First-principles data

| Formula | Space group | System | experiment | Method | Volume [Å³ per atom] |
|---|---|---|---|---|---|
| cubic BAs | F-43m | -1.5% uniaxial strain along [001] | unstrained BAs (F-43m): volume 13.63 Å³/atom (diffraction) | r2SCAN | 13.6 |
| InAl2P2As | #119 | under biaxial strain of -1.5% in the (110) plane | - | PBEsol | 22.4 |
| MgPd5 | #65 | under biaxial strain of +2.4% in the (001) plane | - | r2SCAN+SOC | 15.2 |
| Au2AgIn | #123 | - | - | PET-OMAD-S (machine-learned potential) | 17.9 |
| Al2Te5 | #36 | - | - | rVV10 | 33.6 |
| 15R-carborundum | - | 20 GPa | SiC (P3m1) at ambient pressure: volume 10.34 Å³/atom (diffraction) | r2SCAN | 9.6 |
| Ti4CoP | #97 | - | - | HISS | 14.2 |
| TiNbVW | #216 | - | - | LDA | 15.1 |
| NiAuCu2 | #160 | - | - | r2SCAN+rVV10 | 12.9 |
| alpha-anhydrous magnesium chloride | #166 | - | volume 21.88 Å³/atom (diffraction) | rVV10 | 22.3 |
| Mg2Cd | C2/c | - | - | LDA | 20.1 |
| Ga2Al3P4As | Imm2 | +2.4% biaxial strain in the (010) plane | - | r2SCAN+D4 | 21.4 |
| HfV2Al2In2 | #44 | - | - | HSE06 | 17.3 |
| strontium dioxide | #136 | - | SrO2 (I4/mmm): volume 13.76 Å³/atom (diffraction) | LDA | 14.4 |
| MgZn2O3 | P3m1 | +3% biaxial strain in the (0001) plane | - | PET-OMat-S+D3(BJ) (machine-learned potential) | 12.5 |
| PbCdSTe | #160 | - | - | PBEsol | 31.3 |
| α-dimagnesium tricarbide | - | under biaxial strain of -2.4% in the (001) plane | - | BEEF-vdW | 12.4 |
| phi-AgIn2 | I4/mcm | - | volume 22.17 Å³/atom (diffraction) | PET-OMAD-S (machine-learned potential) | 21.7 |
| SrCu4In | #216 | - | - | SevenNet-0 (machine-learned potential) | 17.0 |
| CaMgLuWO6 | #8 | - | - | r2SCAN | 12.2 |
| AlGaF6 | #148 | - | - | WC | 11.1 |
| L10 titanium monoaluminide | - | - | - | rev-vdW-DF2 | 16.1 |
| PtAg3 | #221 | uniaxially strained by +1% along [001] | - | r2SCAN | 16.7 |
| PtAuAg2 | #99 | - | - | r2SCAN+SOC | 16.6 |
| Rb4Sn3GeSb2Bi2 | #8 | - | - | PBEsol | 37.7 |
| CdZn3W4O16 | #3 | - | - | r2SCAN | 11.4 |
| K2NbF4 | I4/mmm | - | - | r2SCAN-L | 17.3 |
| Y3Zn2CdIn6 | #12 | - | - | PET-OMAD-S (machine-learned potential) | 22.3 |
| PdCuIn4 | #97 | - | - | PBEsol | 19.5 |
| Nb2Pd | #69 | under biaxial strain of +1% in the (100) plane | - | PET-MAD-S 1.6 (machine-learned potential) | 17.0 |
| MgHg6Te7 | #160 | uniaxially strained by +1.6% along [0001] | - | HISS | 34.7 |
| La2Zn2GeSn | #187 | - | - | r2SCAN | 24.8 |